Simulation summary

| Compound | Space group | Case | Functional | Result | lab value |
|---|---|---|---|---|---|
| KPb4(AsO4)3 | P6_3 | - | DFT-HSE06 | calculated band gap 4.56 eV | - |
| Al5As3S3 | Pmc2_1 | - | r2SCAN+rVV10 | density 3.03 g/cm³; energy above competing phases 31 meV/atom; cohesive energy 4.25 eV/atom | - |
| Cu6TaO8 | I422 | - | DFT-r2SCAN | volume 12.7 Å³ per atom | - |
| NaCl-type ThGe | - | - | DFT-r2SCAN | calculated band gap 0.00 eV | - |
| Zr57O23 | P321 | - | DFT-r2SCAN | bulk modulus 151 GPa | - |
| ZnS2 | Pa-3 | - | DFT-r2SCAN | volume 17.6 Å³ per atom | - |
| Y3Ag2Al7 | R-3m | (02-21) surface | DFT-r2SCAN | surface energy 1.30 J/m² | - |
| ScAg3Hg2 | P2_1/m | (311) facet | DFT-r2SCAN | surface energy 0.93 J/m² | - |
| FeCo2Ni | P4/mmm | - | DFT-r2SCAN | net magnetic moment 1.77 μB per atom | - |
| W2Be3Si | P4_332 | - | DFT-r2SCAN | formation energy -0.27 eV per atom | - |
| LuY3O6 | R-3 | - | DFT-HSE06 | calculated least direct gap 5.67 eV; density 6.08 g/cm³; energy above competing phases 17 meV/atom | - |
| alpha-TeO2 | P4_12_12 | - | DFT-r2SCAN | hole self-trapping energy 0.36 eV; depth of the self-trapped hole's level 0.94 eV | - |
| NaCl-type CdSe | - | - | r2SCAN+rVV10 | density 7.03 g/cm³; energy above competing phases 59 meV/atom; cohesive energy 2.68 eV/atom | CdSe (P63mc): density 5.66 g/cm³, cohesive energy 484 kJ/mol (heats of formation) |
| Li17Mg18Ni4 | I4/mmm | - | DFT-r2SCAN | formation energy -0.02 eV per atom | - |
| LaMo2Si2C | P4/mmm | - | DFT-r2SCAN | density 6.74 g/cm³; energy above competing phases -41 meV/atom; cohesive energy 5.87 eV/atom; states at Fermi level 0.46 per eV per atom | - |
| MgZnAl2O5 | P3m1 | (01-11) facet | DFT-r2SCAN | surface energy 1.35 J/m² | - |
| Gd2Ge2O7 | P41212 | - | DFT-r2SCAN | volume 13.5 Å³ per atom | Gd2Ge2O7 (P1): volume 13.02 Å³/atom (diffraction) |
| ScNiAs | F-43m | temperature: 300 | Boltzmann equation in PET-MAD, on a structure that the potential relaxed and DFT didn't | share of the lattice thermal conductivity that is tunnelling between modes at 300 K by the Boltzmann equation in a learned potential 0.75 %; share of the heat-carrying phonons' scattering that is by four-phonon collisions at 300 K by the Boltzmann equation in a learned potential 11.0 %; free path beyond which half of the heat is carried at 300 K by the Boltzmann equation in a learned potential 28.4 nm; lattice thermal conductivity along a at 300 K by the Boltzmann equation in a learned potential 10.25 W/(m K); lattice thermal conductivity along b at 300 K by the Boltzmann equation in a learned potential 10.25 W/(m K); lattice thermal conductivity along c at 300 K by the Boltzmann equation in a learned potential 10.25 W/(m K) | - |
| Li7AlNb2O10 | P1 | - | DFT-r2SCAN | net magnetic moment 0.00 μB per atom | - |
| BiZnO2F | P4mm | (102) surface | r2SCAN+rVV10 | surface energy 0.90 J/m² | - |
| Sr6Mg13Sb13 | P-3 | - | DFT-r2SCAN | bulk modulus 39 GPa | - |
| ZnHf6N3 | P21/m | (30-1) surface | DFT-r2SCAN | work function 4.02 eV | - |
| MgOsB2 | Pnma | (011) facet | DFT-r2SCAN | surface energy 2.00 J/m² | - |
| Li3Sb(OH)6Cl2 | P321 | - | DFT-HSE06 | calculated least direct gap 5.91 eV | - |
| Na2Ti4Nb4VN11 | R-3m | - | DFT (LDA) | formation energy -1.57 eV per atom | - |
| Ti3SnO8 | Immm | - | DFT-HSE06 | formation energy -2.78 eV per atom | - |
| Y2S3 | R-3m | - | r2SCAN+D4 | net magnetic moment 0.00 μB per atom | - |
| In2AsP | I-42d | - | DFT-HSE06 | calculated band gap 0.91 eV | - |
| BePdSe2 | P4_2/mmc | - | DFT-HSE06 | calculated band gap 1.14 eV | - |
| Na2ScInS4 | R-3m | - | DFT-r2SCAN | shear modulus 36 GPa; Young's modulus 88 GPa | - |
| Mg2CdO3 | P-3m1 | - | r2SCAN+rVV10, averaged at 300 K | mean hole mass 1.88 mₑ | - |
| NiBO3 | R-3 | - | DFT-r2SCAN | net magnetic moment 0.20 μB per atom | - |